Calculations on a 2D form of Al1 Cl3 [C2/m, #12] (thickness of 2 layers) with PET-MAD-S 1.6+D3(BJ) (machine-learned potential) yield a cleavage energy of 0.22 J/m².

Calculations on the (111) surface of vacancy-ordered double perovskite Cs$_2$TeI$_6$ (13.4 Å slab) with HSE06@PBE yield an electron affinity of 4.08 eV.

Calculations on a 2D form of beta-InSe (thickness of 2 layers) with PBE+D3(BJ) yield an electron affinity of 4.55 eV. Experimentally, InSe (layered, R3m) has an electron affinity of 4.45 eV (few layers).

Calculations on beta-WP$_2$ with r2SCAN yield a volume of 14.8 Å³ per atom. When WP2 (Cmc21) is measured, the volume is 14.64 Å³/atom (diffraction).

With RPBE, we obtain for Cl substituting for N (site 4 of 7) in Hf7ZrCN7 [P1] (1 in 14) a density of states within about 0.4 eV of the Fermi level of 0.249 states/eV per atom.

Calculations on Br2 Cs2 I4 Pb1 Sn1 [Pmmm, #47] with PBEsol (remark: doubtful: the cell and its end members may not have kept one structure) yield an energy of mixing from Cs2PbSnBr6 and Cs2PbSnI6 in the P4/mmm structure of 16.02 meV/atom.

Calculations on neutral As on the Ga site in As3 Ga1 In3 P1 [R3m, #160] (periodic cell with 32 atoms) with LDA yield a largest spin moment on one atom of 0.000 μB.

With PET-MAD-S 1.6 (machine-learned potential), we obtain for the (100) surface of B2 C1 Lu1 Ni2 [I4/mmm, #139] (3.4 Å slab) a surface energy of 2.35 J/m².

Calculations on WCoCuAl [P4mm] with PBEsol yield a density of states within about 0.2 eV of the Fermi level of 0.548 states/eV per atom and a mean Fermi velocity of 3.679 10⁵ m/s.

With PBE+D3(BJ), we obtain for N substituting for S in 1T-HfS2 [P-3m1] (under -1% of biaxial strain in the (0001) plane, 1 in 18) a lattice constant a of 3.569 Å, a lattice constant c of 5.673 Å, a mean distance from the doped site to its 3 nearest neighbours of 2.041 Å and a change in volume per atom of -1.816 %.

With PBEsol, we obtain for the (11$\bar{2}$0) surface of w-InN (10.6 Å slab) an electron affinity of 5.03 eV. Experimentally, InN (P63mc) has an electron affinity of 5.8 eV (approximate).

With LDA, we obtain for a neutral Sn monovacancy in S4 Sn1 Ti1 [P$\bar{3}$m1, #164] (24-atom host supercell, chemical potentials taken from the elemental phases) (remark: doubtful: it includes the strain energy of another functional's geometry) a defect formation energy of 3.17 eV.

Calculations on O3 Si1 Zn1 [C2/m, #12] with PBE yield a lattice constant a of 12.30 Å, a lattice constant b of 2.853 Å, a lattice constant c of 5.816 Å, a density of 4.785 g/cm³, a mean distance to the nearest neighbour of 1.775 Å and a β of the conventional cell of 105.7 °. In the lab, O3 Si1 Zn1 (ilmenite, R-3) shows a density of 5.253 g/cm³ (X-ray density, powder X-ray diffraction).

With AM05, we obtain for C6 Hf1 Nb3 Ti2 [C2/m, #12] (remark: doubtful: it includes the strain energy of another functional's geometry) an energy of formation of -0.82 eV per atom.

With PBE0@PBE, we obtain for the (11$\bar{2}$0) surface of Be1 Cd1 Se1 Te1 [P3m1, #156] (10.4 Å slab) a calculated band gap of 3.09 eV.

With PET-OMat-S+D3(BJ) (machine-learned potential), we obtain for a 2D form of CdI2-type HfSe$_2$ (thickness of 4 layers) a cleavage energy of 0.45 J/m².